DFT results

## trigonal BaRh₂O₆ (space group P3̄1m)
SevenNet-0 (machine-learned potential) results
heat of formation: -1.19 eV/atom

## monoclinic Pb₃S₂Br₂ (space group C2/m)
PBEsol results
lowest zone-center optical phonon frequency (negative if imaginary): 42.52 cm-1

## rhombohedral LaCrO₃ (space group R3̄c), (101̄0)-plane biaxial strain: +1.5%
PBEsol results
magnetic moment: 0.00 μB/atom

## MgGa2GeN4 (space group Pmm2)
PBEsol results
remark: doubtful: it relaxed to a cell whose proportions differ from the given one's by over 8%
calculated band-gap energy: 0.93 eV

## Sr4Li4AsPBi2 (space group P-6m2)
PET-MAD-S 1.6 (machine-learned potential) results
V/N: 26.2 Å³/atom

## monoclinic PbZnSeTe (space group Cc)
HSE06 results
calculated minimum vertical band gap: 1.752 eV

## epsilon-Co (space group P4₁32), (001)-plane biaxial strain: -2.4%
r2SCAN results
calculated band-gap energy: 0.00 eV
measured: unstrained Co (P63/mmc): band gap 0 eV (a metal, no gap)

## monoclinic V₂Re₂C₃ (space group C2/m)
RPA@r2SCAN results
heat of formation: -0.14 eV/atom

## tetragonal AuBGeS₄ (space group I4̄)
r2SCAN results
hole conductivity effective mass (directional harmonic mean): 1.299 m0
arithmetic mean of the Voigt and Reuss shear moduli: 12.42 GPa
E_VRH: 34.99 GPa
elastic constant C11: 90.50 GPa
elastic constant C12: 36.19 GPa

## orthorhombic BiF₃ (space group Cmcm)
HSE06+D3 results
calculated minimum vertical band gap: 6.397 eV
median optical transition energy E_med: 9.887 eV

## rhombohedral SrNiH₆ (space group R3̄m)
PBEsol results
imaginary part of the refractive index at 193 nm: 0.885
mean long-wavelength refractive index: 2.425
signed birefringence (nε − nω): 0.144

## monoclinic Ru₂As₃P (space group Pm)
r2SCAN results
hole conductivity effective mass (directional harmonic mean): 0.273 m0

## triclinic Pt₂S₃Te (space group P1̄), external pressure of 1 GPa
PBEsol results
a: 6.074 Å
cell length b: 6.235 Å
lattice parameter c: 7.350 Å
calculated density: 8.832 g cm⁻³
avg. NN distance rNN: 2.424 Å
minimum first-shell distance around Pt: 2.376 Å

## monoclinic C₆Br₃F₃ (space group C2/c)
vdW-DF-C09 results
remark: doubtful: it includes the strain energy of another functional's geometry
heat of formation: -0.46 eV/atom

## BaGa2GeO6 (space group R3), R3 order with 33% unlike pairs
r2SCAN results
me*: 0.44 m0

## tetragonal MgCdS₂ (space group P4/mmm)
r2SCAN0 results
calculated minimum vertical band gap: 3.599 eV

## trigonal Ni₂AuCuSn₄ (space group P3̄m1)
LDA (VWN) results
density of electronic states g(E) within roughly 0.2 eV on either side of the Fermi level: 0.441 states/eV per atom

## NaAlSiS4 (space group I-4)
rSCAN results
remark: doubtful
me*: 1.04 m0

## tetragonal Ni₂AgPb (space group P4/mmm)
MACE-MPA-0 (machine-learned potential) results
heat of formation: 0.23 eV/atom

## monoclinic Au₂CdSiSe₃Te (space group Cm), external pressure of 0.5 GPa
PBEsol results
θD^el: 161.2 K

## tetragonal Pd₉CuSn₂ (space group P4/mmm)
PET-OMat-S (machine-learned potential) results
lowest zone-center optical phonon frequency (negative if imaginary): 62.70 cm-1

## tetragonal CaRhPdGe₂ (space group I4̄m2)
PBEsol results
remark: without LO-TO splitting
ω_max(Γ): 250 cm-1

## FeIr3 (space group Pm-3m)
PET-OMat-S (machine-learned potential) results
V/N: 13.9 Å³/atom

## monoclinic C₆F₆ (space group P2₁/c)
rev-vdW-DF2 results
remark: doubtful
hole conductivity effective mass (directional harmonic mean): 3.969 m0